First-principles data

Q: What does r2SCAN give for Nb2Ni4Al3Ge3 (space group I4/mmm) (at 10 GPa) (remark: without LO-TO splitting)?
A: The highest-frequency Γ mode without LO–TO splitting is 365 cm⁻¹.

Task: estimate the rSCAN result for CsRbMg2Sb2 (space group P4mm).
Answer: theoretical band-gap energy 1.31 eV

Q: What does optB86b-vdW give for tetragonal VCrW (space group I4mm)?
A: The formation energy is -0.06 eV/atom.

Task: estimate the r2SCAN result for cubic LiHfPdAl (space group F-43m).
Answer: reciprocal of the direction-averaged inverse hole effective mass 0.597 m₀

Task: estimate the r2SCAN result for tetragonal RbAuC₂ (space group P4/mmm) (remark: without LO-TO splitting).
Answer: highest-frequency Γ mode without LO–TO splitting 2023 cm⁻¹
Experimentally, it has a highest zone-centre phonon of 1991 cm⁻¹ (powder, Raman).

Q: What does M11 give for tetragonal HgPbSe₂ (space group P-4m2) (+2% equibiaxial strain in (110))?
A: The theoretical minimum direct energy gap is 5.090 eV.

Task: estimate the MGGAC result for RbBrF2 (space group P63/mmc) (+2% biaxial strain in the (0001) plane).
Answer: theoretical minimum direct energy gap 4.200 eV

Task: estimate the rSCAN result for tetragonal Rb₂HgGeSe₄ (space group I-42m) (-0.5% equibiaxial strain in (100)).
Answer: cell volume per atom 29.9 Å^3/atom